Calculated properties

With GGA-PBEsol, we obtain for a free-standing 2D crystal of BiSbTe3 (remark: doubtful) a theoretical lowest direct bandgap of 1.116 eV.
With mBJ, we obtain for rutile nickel(II) fluoride a theoretical lowest direct bandgap of 6.342 eV. Experimentally, NiF2 (P42/mnm) has a band gap of 9.0 eV.
Calculations on ordered Sc0.5Ga0.5N (P3m1) (using the InGaN2 cell parameters) with GGA-PBEsol yield a theoretical lowest direct bandgap of 2.093 eV.
Calculations on vacancy-ordered double perovskite cesium chloroplatinate with PW91 yield a theoretical lowest direct bandgap of 1.982 eV. Experiment gives it an optical gap of 2.16 eV (powder).
With HSE06@PBE, we obtain for MgCdTe2 (R3m) a theoretical lowest direct bandgap of 2.100 eV.
With GGA-PBE, we obtain for LaScNb2O8 (lanthanum scandium niobium oxide) (I-4) a theoretical lowest direct bandgap of 3.529 eV.
Calculations on iridarsenite (iridium diarsenide) with HSE06@PBE yield a theoretical lowest direct bandgap of 1.549 eV.
With GGA-PBEsol, we obtain for InGaAl2O6 (indium gallium aluminum oxide) (R3) ((0001)-plane biaxial strain: -3.6%, cell clamped out of plane) a theoretical lowest direct bandgap of 3.513 eV.
With GGA-PBE, we obtain for Ba2LaNbS6 (C2/m) (+1.6% biaxial strain in the (001) plane, other dimensions held) a theoretical lowest direct bandgap of 0.774 eV.
With GGA-PBE, we obtain for In2GaAlN4 (indium gallium aluminum nitride) (P3m1) a theoretical lowest direct bandgap of 0.428 eV.
Calculations on HfZrSnO6 (hafnium zirconium tin oxide) (P3m1) (pressurized to 5 GPa) with r2SCAN+rVV10 yield a theoretical lowest direct bandgap of 3.589 eV.
With PBE0@PBE, we obtain for KLaTe2 (potassium lanthanum telluride) (R-3m) (-3% axial strain in the [1-100] direction) a theoretical lowest direct bandgap of 3.337 eV.
Calculations on MgZn2O3 (P3m1) with PBE0 yield a theoretical lowest direct bandgap of 3.535 eV. When MgZn2O3 (alloy, P63mc) is measured, the band gap is 3.99 eV (film, optical transmission).
With r²SCAN, we obtain for KLiNb2O6 (potassium lithium niobium oxide) (R3) a theoretical lowest direct bandgap of 4.436 eV.
Calculations on Ge2Sc2Te5 (P-3m1) with optB86b-vdW yield a theoretical lowest direct bandgap of 0.849 eV.
With HSE, we obtain for Cd5SSe3Te (Imm2) a theoretical lowest direct bandgap of 1.344 eV.
With HSE06@PBE, we obtain for GeSi5 (Imm2) (+1% axial strain in the [001] direction) a theoretical lowest direct bandgap of 1.679 eV.
Calculations on Ta2O5 (C2/m) with PBE0 yield a theoretical lowest direct bandgap of 5.553 eV. Experiment gives Ta2O5 (Amm2) a band gap of 4.0 eV (powder, diffuse reflectance).
Calculations on Li2GeTeO6 (R3) with HSE06@PBE yield a theoretical lowest direct bandgap of 3.223 eV. As measured, it has a band gap of 4.65 eV (powder, diffuse reflectance).
Calculations on PbSrHf2O6 (lead strontium hafnium oxide) (P4/mmm) (using the BaSrHf2O6 cell parameters) with GGA-PBEsol yield a theoretical lowest direct bandgap of 3.200 eV.
With HSE, we obtain for Mg3Zn3STe5 (P3m1) a theoretical lowest direct bandgap of 2.184 eV.
Calculations on Al3AsSb2 (P3m1) with DFT-LDA yield a theoretical lowest direct bandgap of 0.548 eV.
Calculations on BST50 (Pm) (ε = +2.25% along [010], all other strain components zero) with GGA-PBEsol (remark: doubtful: the cells may differ in a second way, such as a distortion that only some of them made, so their differences needn't come from the stated change) yield a theoretical lowest direct bandgap of 2.169 eV. Experimentally, BaSrTi2O6 (alloy, Pm-3m) has a smallest direct gap of 3.96 eV (film, optical transmittance).
Calculations on Cu2InGaO4 (copper indium gallium oxide) (P-3m1) (pressurized to 3 GPa) with GW (G0W0 from PBE) yield a theoretical lowest direct bandgap of 2.336 eV.
With PBE0, we obtain for RbKBrI (P4/mmm) ((001)-plane biaxial strain: +3.6%, cell clamped out of plane) a theoretical lowest direct bandgap of 5.550 eV.
Calculations on aluminum antimonide (F-43m) ((001)-plane biaxial strain: -3.6%) with HSE06@PBE yield a theoretical lowest direct bandgap of 2.131 eV. In experiments on unstrained AlSb (zincblende, F-43m), the smallest direct gap is 2.2 eV (300 K).
With RPBE, we obtain for Ge3Si7 (Cm) (-0.8% uniaxial strain along [010]) a theoretical lowest direct bandgap of 0.800 eV.
With PBE0@PBE, we obtain for ordered Hf0.5Zr0.5O2 (P-4m2) ((110)-plane biaxial strain: -1.6%) a theoretical lowest direct bandgap of 6.986 eV.
Calculations on ordered ZnS0.5Se0.5 (P3m1) with HSE06@PBE yield a theoretical lowest direct bandgap of 2.302 eV.
Calculations on RbYS2 (rubidium yttrium sulfide) (R-3m) ((11-20)-plane biaxial strain: -2%) with GW (G0W0 from PBE) yield a theoretical lowest direct bandgap of 4.398 eV.
With GGA-PBEsol, we obtain for Ba3SrTa2O9 (P-3m1) (-0.8% biaxial strain in the (11-20) plane) a theoretical lowest direct bandgap of 3.560 eV.
Calculations on GeSiO4 (Pmn21) with GW (G0W0 from PBE) yield a theoretical lowest direct bandgap of 5.766 eV.